Simulation summary

Q: What does rev-vdW-DF2 give for orthorhombic GeS (under uniaxial strain of -1% in the [001] direction)?
A: The unit-cell parameter a is 10.58 Å, the b-axis length is 3.701 Å, the c-axis length is 4.234 Å, the calculated density is 4.195 g/cc, the mean distance to the closest neighbouring atom is 2.458 Å and the minimum first-shell coordination distance d_min of Ge is 2.458 Å.
When GeS (orthorhombic layered, Pnma) is measured, a = 10.494, b = 3.642, c = 4.305 Å (single crystal, 300 K, single-crystal XRD, on the paper's own axes). When unstrained GeS (orthorhombic, Pnma) is measured, the density is 4.24 g/cm³.

Q: What does DFT-PBE give for CdSc2S4 (space group I-4)?
A: The average electron effective mass is 0.81 m0.

Q: What does LDA (VWN) give for tetragonal HgZn₂PAs (space group No. 99)?
A: The density of electronic states g(E) within roughly 0.2 eV on either side of the Fermi level is 0.424 states/eV per atom.

Q: What does DFT-PBE give for trigonal HfV₅CN₅ (space group No. 156)?
A: The density of electronic states g(E) within roughly 0.4 eV on either side of the Fermi level is 0.659 states/eV per atom.

Task: estimate the DFT (r2SCAN) result for orthorhombic Pt₄GeSi₃ (space group No. 26) (under uniaxial strain of +1% in the [010] direction).
Answer: unit-cell parameter a 3.608 Å, b-axis length 12.16 Å, c-axis length 5.652 Å, calculated density 12.55 g/cc, mean distance to the closest neighbouring atom 2.431 Å and minimum first-shell coordination distance d_min of Ge 2.491 Å

Task: estimate the HSE06@PBE result for rhombohedral MgZnSi₂O₆ (space group No. 146) (external pressure of 6 GPa).
Answer: computed VBM–CBM gap 7.01 eV

Task: estimate the PET-OMat-S (machine-learned potential) result for monoclinic TiMoCo₂Si₂ (space group No. 11).
Answer: volume per atom 12.8 Å^3/atom

Q: What does DFT-PBEsol give for trigonal Cu₂CdSnO₄ (space group No. 164) (under uniaxial strain of -2% in the [1-100] direction)?
A: The spin polarisation of the electronic states near the Fermi level is -34.31 %, the highest spin magnetic moment among all atomic sites is 0.175 μ_B and the σ (uniaxial, tension positive) is -1.738 GPa.

Task: estimate the DFT-PBEsol result for NiAl (space group P-6m2).
Answer: minimum optical phonon frequency ω_min at the Γ point (imaginary modes negative) 224.1 cm^-1

Task: estimate the DFT-PBEsol result for monoclinic Sc₃In₂AlN₆ (space group No. 12) (-2.4% equibiaxial strain in (001)).
Answer: volume per atom 10.9 Å^3/atom

Q: What does DFT-PBEsol give for trigonal Mg₂SSe (space group No. 156)?
A: The ΔHf is -1.31 eV atom⁻¹.

Q: What does DFT (LDA) give for Ti2CS (space group P63/mmc) (at 2 GPa)?
A: The volume per atom is 11.7 Å^3/atom.
Experiment gives Ti2CS (P63/mmc) at ambient pressure a volume of 12.49 Å³/atom (diffraction).

Q: What does SevenNet-0 (machine-learned potential) give for InLiO (space group P4222) (at 2 GPa)?
A: The volume per atom is 16.3 Å^3/atom.

Q: What does PET-OMat-S (machine-learned potential) give for monoclinic Pd₅Cu₂ (space group No. 12) (under +3.6% shear between [100] and [010])?
A: The E(ε) − E(0) is 4.436 meV/atom and the τ_shear is 2.731 GPa.

Task: estimate the MS2 result for δ-TaN.
Answer: ν (Hill average) 0.354, isotropic aggregate VP 5.792 km s⁻¹, isotropic aggregate VS 2.753 km s⁻¹ and Debye temperature derived from elastic moduli 420.6 K

Task: estimate the GW (G₀W₀@PBE) result for trigonal GeSi₃ (space group No. 156).
Answer: computed minimum direct energy gap 1.202 eV

Task: estimate the hybrid DFT (HSE06) result for ScAlN2 (space group R3m).
Answer: computed VBM–CBM gap 4.22 eV

Task: estimate the DFT-PBE result for hexagonal TaP (space group No. 187) (remark: without LO-TO splitting).
Answer: maximum zone-center phonon frequency (no LO-TO splitting) 359 cm^-1
In the lab, TaP (I41md) shows a highest zone-centre phonon of 411 cm⁻¹ (single crystal, Raman at room temperature).

Q: What does PBE+U give for monoclinic CaFeReO₆ (space group No. 7)?
A: The ΔHf is -2.26 eV atom⁻¹.

Task: estimate the DFT-PBE result for monoclinic Mg₂STe (space group No. 8) (remark: doubtful).
Answer: hole effective mass (harmonic mean over directions) 0.693 m0

Q: What does HSE06@PBE give for cubic PbSrZrSnO₆ (space group No. 216) (using the BaSrZrSnO₆ cell parameters)?
A: The computed minimum direct energy gap is 4.700 eV.

Q: What does PET-OMat-S (machine-learned potential) give for tetragonal BaFe₂As₂?
A: The volume per atom is 20.1 Å^3/atom.
Measurements on BaFe2As2 (I4/mmm) find a volume of 20.43 Å³/atom (293 K, diffraction).

Task: estimate the MACE-MPA-0 (machine-learned potential) result for tetragonal Na₃SeS₂ (space group No. 123).
Answer: C11 20.61 GPa, C12 58.52 GPa, C13 7.51 GPa, C33 88.30 GPa and C44 12.07 GPa

Q: What does PET-MAD-S 1.6 (machine-learned potential) give for monoclinic Zr₂NbV₂Re (space group No. 12)?
A: The volume per atom is 17.8 Å^3/atom.